Computed values

With revPBE, we obtain for PbGeSi4N8 (F-43m) (remark: doubtful) a m_h* (harmonic average over directions) of 0.816 m_e.

With TPSS, we obtain for AlVGe2 (R3m) (at 20 GPa) a mean density of states in a window of roughly ±0.2 eV centred on E_F of 1.285 states/eV per atom and an average Fermi velocity of 3.041 10⁵ m/s.

Calculations on ordered Zr0.5Ti0.5O2 (No. 119) (uniaxially strained by +0.5% along [110]) with SevenNet-l3i5 (machine-learned potential) (remark: without LO-TO splitting) yield a maximum zone-center phonon frequency (no LO-TO splitting) of 635 1/cm. Measurements on unstrained Zr0.5Ti0.5O2 (zirconium titanate, Zr/Ti disordered, Pbcn) find a highest zone-centre phonon of 790 cm⁻¹ (powder, Raman spectroscopy).

Calculations on Al3As2Sb (No. 119) ((001)-plane biaxial strain: +2%) with PBE yield a lowest zone-center optical phonon frequency (negative if imaginary) of 73.39 1/cm.

Calculations on Al2Ga3InN6 (No. 156) ((0001)-plane biaxial strain: -1.5%) with PBEsol yield a strain component in the direction normal to (0001) of 0.800 %.

Calculations on Fe2Pt3Ni3 (C2/m) with MACE-MPA-0 (machine-learned potential) yield an E_form of -0.10 eV atom⁻¹.

With HSE03, we obtain for NbAlSr2O6 (No. 123) a calculated direct band gap of 2.153 eV.

With PBE0@PBE, we obtain for Ge4SSe2Te (No. 6) (uniaxially strained by -3% along [010]) a calculated bandgap of 1.53 eV.

With r2SCAN, we obtain for monoclinic ScNa3F6 a mean atomic volume of 12.8 Å3/atom. In the lab, ScNa3F6 (P21/c) shows a volume of 13.20 Å³/atom (diffraction).

With PBE+D4, we obtain for Na2S (P63/mmc) a mean atomic volume of 20.2 Å3/atom. In experiments on Na2S (Fm-3m), the volume is 23.39 Å³/atom (diffraction).

Calculations on SnCs2I6 double perovskite (uniaxially strained by -2% along [001]) with PET-OMAD-S+D3(BJ) (machine-learned potential) yield a lowest zone-center optical phonon frequency (negative if imaginary) of 10.57 1/cm.

With PBE+D4, we obtain for As2Se3 (No. 166) a mean atomic volume of 22.4 Å3/atom. When As2Se3 (P21/c) is measured, the volume is 25.93 Å³/atom (diffraction).